{"compound": "orthorhombic manganese tantalum oxide (MnTa3O6)", "space_group": "Immm", "method": "r²SCAN+U", "mean atomic volume [Å3/atom]": 11.7}
{"compound": "Cr2AlB2", "space_group": "Cmmm", "method": "r2SCAN meta-GGA", "net spin moment [μB per atom]": 0.00}
{"compound": "monoclinic Fe3(H2PO4)(PO4)(OH)5·H2O", "space_group": "Cm", "method": "LDA+U, by the generalised Bloch theorem", "spin-spiral energy gain over the lowest collinear state from the generalized Bloch theorem [meV per magnetic atom]": 5.1}
{"compound": "tetragonal intermetallic Ti7Ru9Sn4", "space_group": "I-4", "method": "r2SCAN meta-GGA", "density ρ [g cm⁻³]": 9.30, "decomposition energy ΔEd (compound minus competing phases) [meV atom⁻¹]": 56, "cohesive energy (E_coh) [eV atom⁻¹]": 5.75, "density of states at the Fermi level [per eV per atom]": 0.24}
{"compound": "cubic cesium sodium thallium fluoride (Cs2NaTlF6)", "space_group": "Fm-3m", "method": "r²SCAN+rVV10", "computed minimum direct band gap [eV]": 4.42}
{"compound": "orthorhombic lutetium copper sulfide (LuCu5S4)", "space_group": "Pmc21", "method": "r2SCAN meta-GGA", "density ρ [g cm⁻³]": 6.34, "cohesive energy (E_coh) [eV atom⁻¹]": 4.26, "lab value": "LuCu5S4 (hexagonal Cu5RTe4 type): density = 5.6 g/cm³ (X-ray density)"}
{"compound": "triclinic potassium cobalt iron oxide (K4Co3FeO8)", "space_group": "P1", "method": "r²SCAN+U", "maximum local magnetic moment [μB]": 3.64, "magnetic polarization J [T]": 0.05, "energy by which FM order is favored over the best competing order [meV per magnetic atom]": -283}
{"compound": "sylvite (potassium chloride)", "method": "r²SCAN0", "mean atomic volume [Å3/atom]": 31.1, "lab value": "volume = 30.94 Å³/atom (diffraction)"}